r²SCAN+D3(BJ) gives trigonal Bi2F2STe (P3m1, no. 156) a cell volume per atom of 24.0 Å³/atom.

PBEsol gives rhombohedral Cd2Mg3STe4 (R3m, no. 160) an E_form of -0.67 eV/atom.

PET-OMAD-S (machine-learned potential) predicts that orthorhombic Mo4N3 (Cmmm, no. 65) (remark: without LO-TO splitting) has an ω_max(Γ) of 636 1/cm.

r2SCAN predicts that TaCo2Al (Fm-3m) (-0.75% biaxial strain in the (001) plane) has a lowest optical phonon frequency at Γ (imaginary shown as negative) of 204.7 1/cm.

PBEsol predicts that orthorhombic FeMg3Mn2Pt6 (Cmmm, no. 65) (remark: not the ground state; doubtful: it relaxed to a cell whose proportions differ from the given one's by over 8%) has a ΔH_mix relative to MgFePt2 (P4/mmm) and MgMnPt2 (P4/mmm) of 11.77 meV per atom, an isotropic Poisson ratio (VRH) of 0.303, a polycrystalline longitudinal elastic wave velocity vl of 4.370 km/s, a vt (polycrystal) of 2.322 km/s and a Debye temperature from elastic wave velocities of 315.1 K.

As measured, unstrained Bi2Se2Te (R-3m) has a volume of 29.43 Å³/atom (diffraction). r²SCAN+D3(BJ) predicts that skippenite (Bi2Se2Te) (-1.5% (0001) biaxial strain) has a cell volume per atom of 30.4 Å³/atom.

r2SCAN predicts that cubic CoInPtSc (F-43m, no. 216) has a density of states within about 0.2 eV of the Fermi energy of 0.316 states/eV per atom, an average band velocity magnitude at EF of 6.071 10⁵ m/s, a spin polarization ratio near the Fermi energy of 34.50 % and a maximum local spin moment of 1.564 Bohr magnetons.

PET-MAD-S 1.6 (machine-learned potential) gives tetragonal Cd4SSe2Te (P-4m2, no. 115) a cell volume per atom of 29.4 Å³/atom.

PBEsol+D3 gives monoclinic Bi2ClInSeTe3 (Cm, no. 8) an E_form of -0.44 eV/atom.

r2SCAN gives cubic MgRu4Zr (F-43m, no. 216) a cell parameter a of 7.266 Å, a crystal density of 9.001 g/cm³, a mean nearest-neighbour distance of 2.713 Å, a minimum first-shell distance around Mg of 3.012 Å and a largest Mg–ligand distance in the first coordination shell of 3.146 Å.

MACE-MPA-0 (machine-learned potential) gives tetragonal OScSe2Y (P4/nmm, no. 129) an E_form of -2.39 eV/atom.

PBEsol predicts that MgCdSe2 (P-4m2) has an isotropic average of the lattice thermal conductivity tensor at 300 K of 6.454 W/mK, a 300 K lattice thermal conductivity (LTC) transverse to the c axis of 6.847 W/mK, a c-axis lattice thermal conductivity at 300 K of 5.669 W/mK and an isotropic average of the lattice thermal conductivity tensor at 300 K in the absence of isotopic disorder of 6.636 W/mK.

HSE06 predicts that TaTiC2 (P4/mmm) has a theoretical band gap of 0.00 eV.

LDA gives tetragonal Bi4Mg3ZnZr4 (I4mm, no. 107) a density of states within about 0.4 eV of the Fermi energy of 0.440 states/eV per atom.

r2SCAN gives TaWN (P31m) a room-temperature resistivity of 59.9 uOhm cm.

OFR2 gives rhombohedral Ag3Bi6Ni2Pt (R-3, no. 148) a theoretical band gap of 0.00 eV.

PET-MAD-S 1.6+D3(BJ) (machine-learned potential) gives tetragonal Al2CuKSe4 (I-4, no. 82) an elastic tensor component C11 of 82.88 GPa, an elastic tensor component C12 of 45.87 GPa, an elastic tensor component C13 of 39.74 GPa, an elastic tensor component C33 of 34.50 GPa and an elastic tensor component C44 of 15.49 GPa.

PBEsol predicts that YTeH (P-6m2) (-2.4% uniaxial strain along [0001]) has an energy relative to the unstrained structure of 4.780 meV per atom and a uniaxial stress (tension positive) of -3.359 GPa.

r2SCAN predicts that Cs2Ca2SbBi (P4mm) has a crystal density of 4.197 g/cm³, a mean nearest-neighbour distance of 3.461 Å, a cell parameter a of 5.484 Å, a lattice constant c of 8.903 Å and a Cs-site bond distance averaged over the first neighbor shell of 3.994 Å.

optB88-vdW gives tetragonal CHfInTi2 (P4/mmm, no. 123) a density of states within about 0.2 eV of the Fermi energy of 0.772 states/eV per atom.

HSEsol gives rhombohedral La6MoO12 (R-3, no. 148) (at 6 gigapascals) a theoretical band gap of 3.64 eV.

PBEsol gives tetragonal O2Zr (P4_2/nmc, no. 137) (+2% axial strain in the [100] direction) an energy relative to the unstrained structure of 3.028 meV per atom and a uniaxial stress (tension positive) of 4.535 GPa.

r²SCAN+rVV10 predicts that orthorhombic La2O5Se (Aem2, no. 39) has an E_form of -2.79 eV/atom.

PET-OMAD-S (machine-learned potential) predicts that Ca2BaTe3 (P-3m1) has a cell volume per atom of 34.5 Å³/atom.

PET-OMat-S (machine-learned potential) predicts that orthorhombic As4IrNiRu2Sr2 (C222, no. 21) (-1.2% (010) biaxial strain) has an energy relative to the unstrained structure of 2.231 meV per atom and an average of the two in-plane principal stresses (tension taken as positive) of -1.512 GPa.

PBEsol gives Hf4CB3 (Pm-3m) a room-temperature resistivity of 8.0 uOhm cm.

PBEsol gives monoclinic AlAsB3N3 (Cm, no. 8) a cell volume per atom of 8.7 Å³/atom.

OFR2 predicts that tetragonal Ag2RhZn4 (I4/mmm, no. 139) has an E_form of -0.14 eV/atom.

HSEsol predicts that tetragonal FeGe3Ni4 (P4/mmm, no. 123) has a density of states within about 0.2 eV of the Fermi energy of 0.245 states/eV per atom, a spin polarization ratio near the Fermi energy of 2.90 % and a maximum local spin moment of 3.376 Bohr magnetons.

r2SCAN gives SrSnV2O8 (P-3m1) (-4.5% biaxial strain in the (11-20) plane, other dimensions held) a mean nearest-neighbour distance of 1.773 Å, a minimum first-shell distance around O of 1.634 Å and a largest O–ligand distance in the first coordination shell of 1.711 Å.

DD-PBE0 gives MgZnRb2F6 (Fm-3m) a theoretical band gap of 11.40 eV.

OFR2 gives rhombohedral GeSi9 (R3m, no. 160) (remark: doubtful: it includes the strain energy of another functional's geometry) an E_form of 0.01 eV/atom.